Calculated properties

compound	space group	functional	remark	mean atomic volume [Å^3/atom]	experiment
Zn₆MoWN₈	Pm	rev-vdW-DF2	-	12.4	-
Zr₂Co₂BiSb	P4̄m2	PET-OMat-S (machine-learned potential)	-	19.5	-
InAlN₂	Pmn2₁	DFT-LDA	-	12.5	-
ZnPb	P4/mmm	GGA-PBE	doubtful: the k-mesh, or the interpolation on it, may be too coarse	24.5	-
tetralithium orthosilicate	Cmcm	GGA-PBE	-	9.2	-
RuTeSe	Pmn2₁	PET-MAD-S 1.6 (machine-learned potential)	-	20.8	-
ZnIn₂Te₃Se	Cm	r²SCAN	-	32.8	-
CuTe₂Cl	P2₁/c	PET-OMat-S+D3(BJ) (machine-learned potential)	-	25.4	volume = 27.39 Å³/atom (diffraction)